First-principles data

In the lab, SrSO4 (Pnma) shows a volume of 12.83 Å³/atom (diffraction).
Q: What does r2SCAN give for strontium sulfate (I4_1/a, #88)?
A: The V/N is 12.8 A^3/atom.

Task: estimate the r²SCAN+rVV10 result for Cd3Te2Cl2 (P4_2/nmc, #137).
Answer: V/N 30.1 A^3/atom

Task: estimate the r²SCAN+rVV10 result for Fr3SbTe3 (11-20) (R3m, #160) (remark: about 1.4 eV more on a face of like energy).
Answer: semilocal ionization energy 2.84 eV and χ (semilocal DFT) 1.36 eV

Q: What does HSE06 give for Na10TaW2SbS16 (I-4, #82)?
A: The calculated min. direct gap is 2.60 eV.

Task: estimate the HSE06 result for Pb2Lu11Y11O36 (Pm, #6).
Answer: calculated band gap with SOC 2.03 eV

Q: What does optB88-vdW give for Li14Pt5B10C10 (R-3m, #166)?
A: The density is 5.97 g/cm^3, the ΔE vs. competing phases is 37 meV per atom and the density of states at the Fermi level is 0.12 per eV per atom.

Q: What does r2SCAN give for TaNi2Pd (I4/mmm, #139)?
A: The modulus of rigidity (G) is 95 GPa and the elastic modulus (E) is 251 GPa.

Q: What does r2SCAN give for the neutral Fe vacancy in FeNiGa (P-3m1, #164) (Fe-rich)?
A: The formation enthalpy is 0.08 eV.

Q: What does r²SCAN+rVV10 give for ThTe4 (P21/m)?
A: The net magnetic moment μ is 0.00 μ_B/atom.

Q: What does r2SCAN give for Fe3NiPt2 (C2/m, #12)?
A: The modulus of rigidity (G) is 80 GPa and the elastic modulus (E) is 212 GPa.

Q: What does r2SCAN give for ZnAl2P2S (P3m1)?
A: The modulus of rigidity (G) is 46 GPa and the elastic modulus (E) is 117 GPa.

Task: estimate the r2SCAN result for Pd2GaSn3 (Pcca, #54).
Answer: net magnetic moment μ 0.00 μ_B/atom

Task: estimate the r2SCAN result for KNi2B2 (Cmcm, #63).
Answer: formation energy per atom -0.21 eV/atom

Q: What does HSE06 give for TiSiTe4 (Cmc2_1, #36)?
A: The calculated Eg is 0.87 eV.

Task: estimate the r²SCAN+rVV10 result for CdIn2Zr2S8 (Imm2, #44).
Answer: V/N 23.5 A^3/atom

Q: What does r²SCAN+rVV10 give for the (11-20) surface of HfZrSe2S2 (P3m1)?
A: The specific surface energy is 0.98 J m-2.